Simulation summary

Formula; Space group; Method; Result; experiment
Ba₄Mg₃Ga; No. 123; r2SCAN; "wavelength (dip in reflectance) 700 nm; reflectance (dip in reflectance) 49 %"; -
K₂UWO₆; No. 139; r2SCAN+U; "field gradient Vzz (K) -0.49 ×10²¹ V/m²; field gradient's asymmetry (K) 0.03; quadrupole coupling size (K) 0.713 MHz; highest NQR line (K) 0.356 MHz; field gradient Vzz (W) -6.51 ×10²¹ V/m²; field gradient's asymmetry (W) 0.03"; -
rhombohedral zinc germanate; -; HSE06; calculated band gap 4.1 eV; band gap 4.4 eV (powder, diffuse reflectance)
Ti₂IrAu; No. 123; r2SCAN; "unscreened plasma energy of free electrons 4.46 eV; least unscreened plasma energy over polarisations 2.97 eV; lowest plasmon 12.43 eV; sunlight absorbed by an opaque piece 41 %; daylight through a 10 nm film 24 %; width of hyperbolic range 0.00 eV"; -